Calculated properties

Calculations on orthorhombic CsYBeTe3 in Cmcm with hybrid DFT (HSE06) yield a calculated least direct gap of 2.11 eV and a calculated band gap with spin-orbit coupling of 1.77 eV. Calculations on NiAs-type IrSn with DFT (r2SCAN) yield a shear modulus of 63 GPa and a Young's modulus of 169 GPa. With r²SCAN+rVV10, we obtain for rhombohedral CaMgS2 in R-3m a bulk modulus of 72 GPa. With DFT (r2SCAN), we obtain for Ni3Ti-type ZrPd3 an energy of formation of -0.85 eV/atom. When it is measured, the formation enthalpy is -337.6 kJ/mol (powder, direct synthesis calorimetry). With r²SCAN+rVV10, we obtain for tetragonal Ag2ZnSiTe4 in I-4 an energy of formation of -0.19 eV/atom. With hybrid DFT (HSE06), we obtain for monoclinic Rb4HgS3 in Cc a calculated band gap of 2.73 eV. Calculations on cubic NaH in Fm-3m with r²SCANh yield a volume of 13.8 Å³/atom. Experiment gives NaH (Fm-3m) a volume of 14.53 Å³/atom (diffraction). Calculations on cubic Fe6Al2B in Fm-3m with DFT (r2SCAN) yield a volume of 11.7 Å³/atom. With DFT-PBEsol, we obtain for LaCo2Ga in Pmma an energy of formation of -0.32 eV/atom. With r²SCAN+rVV10, we obtain for the (100) surface of SnI2Br2 in C2/c a surface energy of 0.10 J/m2. With r²SCAN+rVV10, we obtain for the (20-21) face of hexagonal Sc2SnN in P6_3/mmc a surface energy of 1.50 J/m2. Calculations on D03 Fe3Si with OFR2 yield a density of 7.64 g/cm³ and a states at Fermi level of 0.67 per eV per atom. Experimentally, it has a density of 7.191 g/cm³ (single crystal, 293 K). Calculations on trigonal BaCa2Sb2 in P-3m1 with derived from diffusion Monte Carlo on cohesion (with LDA's fixed nodes) and from the RPA on formation and cohesion (on r²SCAN's orbitals) yield a shortfall of the RPA's cohesive energy of 0.13 eV per atom. With DFT (r2SCAN), we obtain for rhombohedral InSn4Te5 in R-3m a shear modulus of 23 GPa and a Young's modulus of 59 GPa. With DFT (r2SCAN), we obtain for orthorhombic FeGaO3 in Pna2_1 a net moment of 0.00 μB/atom. When it is measured, the saturation moment per atom is 0.09 μB (orthorhombic Pc2_1n, ceramic, 5 K, vibrating sample magnetometry). Calculations on Fe3Rh4Al in P4/mmm with DFT (r2SCAN) yield a density of 9.44 g/cm³, an energy above competing phases of 3 meV/atom, a cohesive energy of 5.39 eV/atom and a states at Fermi level of 0.64 per eV per atom. Calculations on tetragonal VNiAl in P4mm (double counting: fixed, bands: pbesol, kelvin: 600) with PBEsol+DMFT at 600 K with a fixed double counting, paramagnetic yield a paramagnet's gap by DMFT of 0.0 eV, a mass enhancement by DMFT of 1.63, an electronic heat capacity coefficient γ by DMFT, per formula unit of 14.6 mJ/(mol K²), a paramagnet's largest lasting local moment along one axis by DMFT of 0.88 μB and a largest instantaneous local moment along one axis by DMFT of 2.06 μB. Calculations on CdZn4Se5 in I-4m2 with HSE06+D3 yield a calculated least direct gap of 2.22 eV, a calculated band gap with spin-orbit coupling of 2.09 eV, a density of 5.49 g/cm³ and an energy above competing phases of 8 meV/atom. Measurements on Cd0.2Zn0.8Se (alloy, zincblende, F-43m) find a band gap of 2.37 eV (film, 300 K, spectroscopic ellipsometry). With DFT (r2SCAN), we obtain for orthorhombic MgB2C2 in Cmce a net moment of 0.00 μB/atom. Calculations on monoclinic SrAlSiN3 in Cc with DFT (r2SCAN) yield an energy of formation of -1.47 eV/atom. Calculations on Cs3IrO4 in I4/mmm with DFT (r2SCAN) yield a largest atomic moment of 0.67 μB, a magnetisation of 0.00 T and a lead of parallel spins over the best other order of -1 meV per magnetic atom. Calculations on monoclinic Hf2Ti2C3 in C2/m with DFT (r2SCAN) yield a bulk modulus of 195 GPa. With r²SCAN+U, we obtain for LiCaCrF6 in P-31c (remark: the magnetic order is undecided) a largest atomic moment of 2.41 μB, a magnetisation of 0.32 T and a lead of parallel spins over the best other order of 0.0 meV per magnetic atom. With DFT (r2SCAN), we obtain for the (311) face of cubic Mn7Fe in Fm-3m a surface energy of 2.04 J/m2.